DFT results

With r2SCAN meta-GGA, we obtain for Ge2 K1 Ni1 Pt1 (F222) a net spin moment of 0.00 μB/atom.
Calculations on the (112̄4) face of Al1 Co1 H2 Th1 (P6₃/mmc) with r2SCAN meta-GGA yield a specific surface energy of 1.39 J m⁻².
With DFT (PBEsol), we obtain for Nb6 O1 (C2/m) a cell volume per atom of 16.0 Å3/atom.
Calculations on C1 Ge2 Sc4 (I4/mmm) with DFT (PBEsol) yield a formation energy of -0.82 eV per atom.
Calculations on Co2 Cu1 O3 (Immm) with r2SCAN meta-GGA yield a cell volume per atom of 9.4 Å3/atom.
With r2SCAN meta-GGA, we obtain for Ba1 H1 O2 Y1 (P3₂21) a formation energy of -2.66 eV per atom.
Experimentally, Y3Al5O12 (Ia-3d) has a formation enthalpy of -7177 kJ/mol (298 K, calorimetry). Calculations on YAG (YAG) (Ia3̄d) with SCAN yield a formation energy of -3.62 eV per atom.
Calculations on SrGeN2 (Pbca) with r2SCAN meta-GGA yield a cell volume per atom of 15.3 Å3/atom.
With r2SCAN meta-GGA, we obtain for the (011) surface of Sc17Ti4Ta4C21 (P-1) a specific surface energy of 2.09 J m⁻².
Calculations on the (201) face of As1 Cs3 O1 (Cm) with r2SCAN meta-GGA (remark: may be polar) yield a specific surface energy of 0.17 J m⁻².
Calculations on Al8 Co4 Sc3 (Fm3̄m) with r2SCAN meta-GGA yield a formation energy of -0.52 eV per atom.
With r2SCAN meta-GGA, we obtain for Tb4Ga13 (P2/m) (remark: 4f moments left out) a net spin moment of 0.00 μB/atom.
Calculations on Mn3AlC (Cmcm) with r2SCAN meta-GGA yield a bulk modulus B_0 of 133 GPa.
With r2SCAN+U, we obtain for Cu13 O7 (P1̄) a modulus of rigidity (G) of 5 GPa and a Young's modulus E of 14 GPa.
As measured, LiAsO3 (C2/c) has a density of 3.66 g/cm³ (single crystal, pycnometry). Calculations on lithium metaarsenate (C2/c) with HSEsol yield a calculated smallest direct band-gap energy E_g,dir of 5.61 eV, a calculated E_g (with SOC) of 5.47 eV, a density of 3.77 g/cm3 and an energy relative to competing phases of 58 meV/atom.
With a learned potential, on slabs that it relaxed and DFT didn't, we obtain for BaSe3 (P-421m) a weighted surface energy ⟨γ⟩ from the Wulff construction (slabs optimised with an ML potential, not with DFT) of 0.52 J m⁻², a fractional contribution of the dominant facet family to the Wulff surface area, using MLFF-relaxed rather than DFT-relaxed slabs of 28 %, a flatness of the Wulff construction from slabs optimized with a machine-learned interatomic potential and not with DFT of 1.22, an equilibrium morphology elongation (slabs optimised with an ML potential, not with DFT) of 1 and an equilibrium morphology sphericity (slabs optimised by ML potential, not by DFT) of 0.95.
With r2SCAN meta-GGA, we obtain for Ag1 As2 O6 (C2/m) a modulus of rigidity (G) of 56 GPa and a Young's modulus E of 147 GPa.
Calculations on Co1 Fe1 Ti1 (Imma) with r2SCAN meta-GGA yield a bulk modulus B_0 of 157 GPa.
Calculations on In6 N4 Ni13 Pd4 Pt1 (Pmm2) with r2SCAN meta-GGA (remark: the magnetic order is undecided) yield a net spin moment of 0.03 μB/atom.
As measured, HfO2 (phase not stated) has a band gap of 6.0 eV. With HSE06 hybrid DFT, we obtain for rutile hafnium oxide a calculated energy gap of 5.63 eV.
Calculations on KMnS2 (P-1) with r2SCAN meta-GGA yield a largest site-resolved magnetic moment of 3.54 μ_B, a μ_0M_s of 0.00 T and an energy gain of the FM state over the most stable alternative spin configuration of -93 meV per magnetic atom.
Calculations on the (100) face of Ba1 Bi2 Pd1 Rh1 (P2₁/m) with r2SCAN meta-GGA yield a meta-GGA (r2SCAN) adsorption energy for *H of -0.33 eV, a ΔE_ads(CO) at the r²SCAN level of -1.72 eV and a ΔE(H*) − ΔE(CO*) computed with r2SCAN of 1.39 eV.
Calculations on the (001) face of Li1 Nd1 Si1 (P4/nmm) (slab: large) with RPBE yield a H adsorption energy (RPBE) of 0.17 eV, a CO adsorption energy (RPBE) of -0.61 eV and a RPBE-calculated ΔE_ads(H) − ΔE_ads(CO) of 0.78 eV.
With r2SCAN+rVV10, we obtain for As3 Cs1 In4 Se2 (P4̄m2) a net spin moment of 0.00 μB/atom.
Calculations on Na9Al3Sb2As4 (Ibam) with HSE06 hybrid DFT yield a calculated smallest direct band-gap energy E_g,dir of 1.63 eV and a calculated E_g (with SOC) of 1.53 eV.
Calculations on the (211) face of La2 Mg2 O12 Sb1 Sr2 Ta1 (P2₁) with r2SCAN meta-GGA (remark: may be polar) yield a specific surface energy of 1.44 J m⁻².
With r2SCAN meta-GGA, we obtain for Co4 P3 Si1 (Pm) a cell volume per atom of 11.3 Å3/atom.
With r2SCAN+rVV10, we obtain for K1 La3 Te4 (R3̄m) a net spin moment of 0.00 μB/atom.
Calculations on As32 Be16 Ni1 Si16 (P2) with r2SCAN meta-GGA yield a formation energy of -0.27 eV per atom.
With r2SCAN meta-GGA, we obtain for the (111) face of Cu2 Ir1 Zn5 (P4/mmm) a specific surface energy of 1.29 J m⁻².
Calculations on Ca2 Ir1 O6 Ta1 (P2₁/c) with DFT (PBEsol) yield a bulk modulus B_0 of 191 GPa.
With r2SCAN meta-GGA, we obtain for Mg1 O2 V1 (P2/c) a largest site-resolved magnetic moment of 2.06 μ_B, a μ_0M_s of 0.00 T and an energy gain of the FM state over the most stable alternative spin configuration of -404 meV per magnetic atom.